Computed values

DFT-HSE06 gives Cs₂SrCdCl₆ [Fm3̄m, #225] an atomic volume of 33.0 Å³/atom. B1WC gives ZnMoO₄ (zinc molybdate) [I4₁/a, #88] (at 12 GPa) an atomic volume of 9.8 Å³/atom. In the lab, ZnMoO4 (P-1) at ambient pressure shows a volume of 14.27 Å³/atom (diffraction). DFT-PBEsol predicts that SrRuCuSi₂ [I4̄m2, #119] has a c-axis resistivity–mean free path product of 19.44 10⁻¹⁶ Ω m². DFT (LDA) gives Bi3SbTe4I4 [P3m1] an electron band mass of 0.53 m0. DFT-HSE06 gives MgSnZn₂O₄ [Pmm2, #25] (remark: doubtful: it includes the strain energy of another functional's geometry) an E_form of -1.58 eV/atom. DFT (LDA) predicts that Ti₃TaC₂ [R3̄m, #166] has an E_form of -0.70 eV/atom. DFT-HSE06 gives ZnPb₃S₃Se [R3m, #160] a calculated bandgap energy of 0.61 eV. PBEsol+D3 predicts that Mg₇Ga [Fm3̄m, #225] has an E_form of -0.04 eV/atom. MACE-MPA-0 (machine-learned potential) predicts that TaIrCo [P63/mmc] has an E_form of -0.49 eV/atom. DFT-r2SCAN predicts that Cs₂Ba₂AsSb [P4mm, #99] (at 1 GPa) (remark: without LO-TO splitting) has a highest optical phonon frequency at Γ of 125 cm⁻¹. HSE06+D3 predicts that Bi₄As₂Se₃ [P3̄m1, #164] (-3% uniaxial strain along [1-100], other dimensions held) has a calculated lowest direct band-gap energy E_dir of 0.701 eV, an energy difference ΔE with respect to the unstrained lattice of 8.587 meV atom⁻¹ and a uniaxial tensile stress (negative in compression) of -3.291 GPa. DFT-r2SCAN predicts that Zn3In3AsP2Te3 [Cm] has an E_form of -0.46 eV/atom. SevenNet-l3i5 (machine-learned potential) predicts that Zn₂Y₆Ga₃Si [I4mm, #107] (on the lattice of Mg2Y6Ga3Si) (remark: without LO-TO splitting) has a highest optical phonon frequency at Γ of 177 cm⁻¹. AM05 predicts that K₂HfCl₄Br₂ [I4/m, #87] (remark: doubtful) has an electron band mass of 2.01 m0. r2SCAN+D3(BJ) gives ZrSnS₂Te₂ [P3m1, #156] (+1.5% uniaxial strain along [11-20]) a lowest q = 0 optical phonon frequency ν_opt (minus sign if imaginary) of 21.49 cm⁻¹. PET-OMAD-S+D3(BJ) (machine-learned potential) predicts that InN [F-43m] (+1.2% biaxial strain in the (001) plane) has an energy difference ΔE with respect to the unstrained lattice of 1.775 meV atom⁻¹ and a mean in-plane normal stress in the tension-positive convention of 1.514 GPa.